Simulation summary

Q: What does rev-vdW-DF2 give for ordered MoSe₀.₅Te₁.₅ (space group P3m1) (4 GPa)?
A: The relative volume variation is -7.224 %.

Task: estimate the PET-OMat-S (machine-learned potential) result for Ga₃Mo₂ (space group P4/m).
Answer: ΔEf 0.01 eV/atom

Q: What does r2SCAN give for WMoIr2Co4 (space group Amm2)?
A: The electronic DOS in a window of about ±0.2 eV centered on the Fermi energy is 0.476 states/eV per atom, the spin polarization ratio near the Fermi energy is 6.62 % and the maximum atom-resolved spin moment is 1.207 μ_B.

Q: What does PBEsol give for rutile hafnium oxide?
A: The min. optical phonon freq. at Γ (imag. as negative) is 92.09 cm-1.

Q: What does PBEsol+D3(BJ) give for ordered Cd₀.₈Hg₀.₂S (space group P3m1)?
A: The hole conductivity effective mass (directional harmonic mean) is 0.318 m_e.

Task: estimate the r2SCAN result for perovskite-type RbNbO3 (space group Amm2).
Answer: mass density 5.455 g cm⁻³, mean nearest-neighbor separation 2.077 angstrom, lattice parameter a 3.985 angstrom, lattice parameter b 5.861 angstrom, c-axis lattice parameter 5.901 angstrom and average Rb-site bond length (12 nearest neighbors) 2.903 angstrom
Experimentally, it has a = 3.994, b = 5.822, c = 5.865 Å (orthorhombic perovskite, single crystal, 293 K, single-crystal XRD, on the paper's own axes).

Task: estimate the r2SCAN result for a two-dimensional crystal of ordered NbSeS₀.₅Te₀.₅.
Answer: electronic DOS in a window of about ±0.2 eV centered on the Fermi energy 0.731 states/eV per atom

Q: What does optB88-vdW give for NbSbBr (space group R3m)?
A: The min. optical phonon freq. at Γ (imag. as negative) is 52.79 cm-1.

Q: What does PBE give for HP-SnPtLa (remark: doubtful)?
A: The electronic DOS in a window of about ±0.2 eV centered on the Fermi energy is 0.316 states/eV per atom.

Task: estimate the PBE result for IrRu (space group P4/mmm) (remark: without LO-TO splitting).
Answer: highest-frequency Γ mode without LO–TO splitting 170 cm-1

Q: What does CHGNet 0.3.0 (machine-learned potential) give for ordered In₀.₄Ga₀.₂Al₀.₄As (space group R3m)?
A: The atomic volume is 25.8 Å³/atom.

Q: What does EAM (force field) give for AgAuMg₆ (space group I4/mmm) (remark: doubtful)?
A: The atomic volume is 20.8 Å³/atom.

Q: What does PBEsol give for MnMoB₂ (space group I4₁md) (remark: doubtful: it includes the strain energy of another functional's geometry)?
A: The ΔEf is -0.54 eV/atom.

Q: What does AM05 give for ordered PbS₀.₂Te₀.₈ (space group I4/mmm)?
A: The atomic volume is 32.6 Å³/atom.

Q: What does r2SCAN give for a two-dimensional crystal of SnTiS₄ (biaxial in-plane strain ε = +3%)?
A: The ionisation energy is 6.93 eV.

Q: What does LDA give for AlB3As4 (space group P-6m2)?
A: The atomic volume is 19.6 Å³/atom.

Q: What does LDA give for ordered Sn₀.₅Si₀.₂₅Ge₀.₂₅O₂ (space group Pmmn) (remark: doubtful: it includes the strain energy of another functional's geometry)?
A: The ΔE vs. Imm2 order is -3.261 meV per atom.

Task: estimate the PBE result for Fe6CoNi5 (space group P4/mmm).
Answer: magnetic moment 1.68 μB per atom

Q: What does LDA give for cobalt (space group Fm3̄m) (remark: doubtful)?
A: The atomic volume is 9.6 Å³/atom.
As measured, Co (Fm-3m) has a volume of 11.13 Å³/atom (291 K, diffraction).

Q: What does AM05 give for CsCl-type NiBe?
A: The theoretical bandgap energy is 0.00 eV.

Q: What does PBEsol give for Ru₃WO₈ (space group P2/m)?
A: The ΔEf is -1.38 eV/atom.

Task: estimate the MACE-MPA-0 (machine-learned potential) result for NaLi2H3 (space group P-3m1) (-1% uniaxial strain along [11-20]).
Answer: atomic volume 10.0 Å³/atom

Task: estimate the PBE result for TaTiSe₂Te₂ (space group Pm).
Answer: ΔEf -0.74 eV/atom

Task: estimate the PBEsol result for PdNa₂C₂ (space group P3̄m1) (-1% isotropic strain within the (0001) plane).
Answer: atomic volume 17.6 Å³/atom